Simulation summary

Cu$_{Co}$ in cubic TiIrCo$_{4}$ (space group #216) (1 in 16) was studied in DFT (PBEsol), where its density of states within about 0.4 eV of the Fermi level equals 1.234 states/eV per atom, its spin polarisation near the Fermi level equals -49.22 %, its net spin moment of the cell equals 21.47 μB and its largest spin moment on one atom equals 1.498 μB.
Neutral V$_{Sr}$ in tetragonal SrCr$_{2}$As$_{2}$ (space group #139) (25-atom cell, from the pure elements) was studied in DFT (PBEsol) (remark: not the ground state), where its formation energy equals 2.8 eV.
Within DFT-LDA, hexagonal CuH(11$\bar{2}$0) (space group #186) (4.2 Å film) is found to have an ionization energy of 4.9 eV.
cubic Co$_{3}$Ni(1 1 1) (space group #221) (6.0 Å film) was studied in rev-vdW-DF2, where its largest spin moment on one atom equals 1.691 μB.
Within MACE-MPA-0 (machine-learned potential), monoclinic IrSi (space group #14) is found to have a volume of 14 Å³ per atom. When IrSi (Pnma) is measured, the volume is 13.99 Å³/atom (diffraction).
V substituting for W (site 3 of 3) in W5Mo (space group P4/mmm) (1 in 20) was studied in BEEF-vdW (remark: doubtful: it includes the strain energy of another functional's geometry), where its substitution energy equals -0.4 eV.
Within r2SCAN meta-GGA, As$_{Se}$ (site 4 of 4) in hexagonal VMo$_{2}$NbSe$_{8}$ (space group #187) (1 in 24) (remark: doubtful: it includes the strain energy of another functional's geometry) is found to have a substitution energy of 1.6 eV.
Within r2SCAN meta-GGA, Fe$_{Nb}$ in tetragonal La$_{2}$NbO$_{5}$ (space group #87) (1 in 4) (remark: doubtful: two programs disagree under PBEsol) is found to have a substitution energy of 2.8 eV.
Within r2SCAN meta-GGA, SrMg3Ag2 (space group P6/mmm) is found to have a lattice constant a of 6.045 Å and a lattice constant c of 4.581 Å.
Within PET-OMat-S (machine-learned potential), orthorhombic AlGa$_{3}$N$_{2}$PSb (space group #44) is found to have a shear modulus (Hill average) of 47.42 GPa, a Young's modulus (Hill average) of 120.0 GPa, a highest zone-centre vibration of the computed cell of 592.4 cm⁻¹, an energy of mixing from Ga4N2PSb and Al4N2PSb in the Amm2 structure of 3.638 meV/atom, a Poisson's ratio (Hill average) of 0.266 and a longitudinal speed of sound in a polycrystal of 5.478 km/s.
monoclinic La$_{3}$NPBi(0 1 0) (space group #11) (4.3 Å film) was studied in optPBE-vdW (remark: doubtful: it includes the strain energy of another functional's geometry), where its surface energy equals 0.8 J/m².
Within DFT (PBEsol), the (110) surface of SmRh (space group Pm-3m) (4.8 Å film) is found to have a surface energy of 0.9 J/m².
orthorhombic SrHfO$_{3}$ (space group #63) was studied in DSH, where its theoretical widest gap near the Fermi level equals 7.002 eV and its theoretical gap between filled and empty levels equals 7.002 eV. Experimentally, SrHfO3 (cubic perovskite, Pm-3m) has a band gap of 6.1 eV.
orthorhombic ZrW$_{2}$MoS$_{8}$ (space group #25) was studied in r2SCAN+D3(BJ), where its volume equals 19 Å³ per atom.
Within MACE-MPA-0 (machine-learned potential), triclinic Tl$_{5}$In$_{3}$Zr$_{2}$Te$_{8}$ (space group #1) is found to have a volume of 35 Å³ per atom.
Within HSE06 hybrid DFT, hexagonal NbNi$_{3}$(0001) (space group #194) (4.3 Å film) is found to have a theoretical band gap of 0.0 eV.